First-principles data

Sc₂CrSbO₈ (space group Cmmm, #65) by r2SCAN+U => mean Bader basin volume (Sc) 8.2 Å³, mean Bader basin volume (Cr) 6.6 Å³, mean Bader basin volume (Sb) 9.2 Å³, mean Bader basin volume (O) 12.8 Å³
Pd₁₄AgTe (space group Amm2, #38) by DFT-r2SCAN => mean Bader basin volume (Pd) 15.4 Å³, mean Bader basin volume (Ag) 14.6 Å³, mean Bader basin volume (Te) 17.9 Å³
HAsO₃ (space group P2₁/c, #14) by r2SCAN+rVV10 => energy above hull 35 meV/atom, cohesive energy 3.97 eV/atom, density 3.55 g/cm³
Zn2GaV3O8 (space group R-3) by DFT-HSE06 => calculated least direct gap 3.11 eV
Ca₈In₂Sn (space group C2/m, #12) by DFT-r2SCAN => magnetisation 0.046 T, spin polarisation at Fermi level 34 %
Mg₈PdIn₂ (space group I4/mmm, #139) by DFT-r2SCAN => absorption of a small sphere in water (400 to 700 nm) 8.1 μm²/μm³, absorption of a small sphere in water (700 to 1350 nm) 2.6 μm²/μm³
LiCeF5 (space group I41/a) by DFT-r2SCAN => mean Bader charge (Li) 0.92 e, mean Bader charge (Ce) 2.71 e, mean Bader charge (F) -0.73 e
Sc₂Ru₃Si₄ (space group C2/c, #15) by DFT-r2SCAN => volume 14.7 Å³ per atom [measured: volume 14.74 Å³/atom (293 K, diffraction)]
FePdAu₂ (space group P4/mmm, #123) by DFT-r2SCAN => resistivity times mean free path along worst axis 14.3 ×10⁻¹⁶ Ω m², spin polarisation of current 46 %
C₁₅H₁₅FN₂O₂ (space group P-1, #2) by r2SCAN+rVV10 => electron density of states mass 12 m_e, effective density of conduction states at 300 K 9.9e+20 per cm³, distance to the next conduction band 0.00 eV, hole mass 17 m_e, hole density of states mass 11 m_e, effective density of valence states at 300 K 9.2e+20 per cm³
Ba₆As₃IBr₂ (space group C2/m, #12) by r2SCAN+rVV10 => mean Bader basin volume (Ba) 30.5 Å³, mean Bader basin volume (As) 47.6 Å³, mean Bader basin volume (I) 53.3 Å³, mean Bader basin volume (Br) 45.9 Å³
Li₂UBr₆ (space group C2/m, #12) by r2SCAN+U => energy above hull 22 meV/atom, density 4.47 g/cm³
C₂₈H₃₄CdN₆O₁₀ (space group P-1, #2) by r2SCAN+rVV10 => distance to the next valence band 0.02 eV
AsOF₃ (space group P1, #1) by r2SCAN+rVV10 => hole mass (at 14° from a) 2.1 m_e, hole mass (at 13° from c) 4.1 m_e, hole mass (at 10° from the normal to the ac plane) 20 m_e
Cd₆SnO₈ (space group Fm-3m, #225) by r2SCAN shifted to the HSE06 gap => direct absorption at 589 nm 0.21 per μm, efficiency of an ideal solar cell 0.5 μm thick by direct absorption 6.9 %
YScAu₄Ga₂ (space group R-3m, #166) by DFT-r2SCAN => elastic constant (C11) 140 GPa, elastic constant (C12) 102 GPa, elastic constant (C13) 96.4 GPa, elastic constant (C33) 104 GPa, elastic constant (C44) 12.6 GPa, elastic constant (C14) -8.6 GPa
K₂BeSnCl₆ (space group R3, #146) by r2SCAN + SOC => r2SCAN gap with the coupling 4.40 eV
LaPt₃As (space group P4/nmm, #129) by DFT-r2SCAN => interband ε2 (3 eV) 11, interband ε2 (5 eV) 7.7
Hf2Zr3In3 (space group Immm) by DFT-r2SCAN => absorption of a small sphere in water (400 to 700 nm) 15 μm²/μm³, absorption of a small sphere in water (700 to 1350 nm) 4.8 μm²/μm³
Ca₂SnSbN (space group P4/mmm, #123) by DFT-HSE06 => calculated band gap with spin-orbit coupling 0.00 eV
Cs4Ag6S5 (space group P31m) by r2SCAN+rVV10 => energy of formation -0.67 eV per atom
BaAgCuSe₂ (space group Cmme, #67) by r2SCAN+rVV10 => volume 23.9 Å³ per atom
Rb2ZrSe3 (space group Cmcm) by r2SCAN+rVV10 => mean Bader charge (Rb) 0.82 e, mean Bader charge (Zr) 1.97 e, mean Bader charge (Se) -1.20 e
Rh₃Pt₃B₂ (space group Cmcm, #63) by DFT-r2SCAN => mean Bader basin volume (Rh) 14.0 Å³, mean Bader basin volume (Pt) 16.3 Å³, mean Bader basin volume (B) 6.1 Å³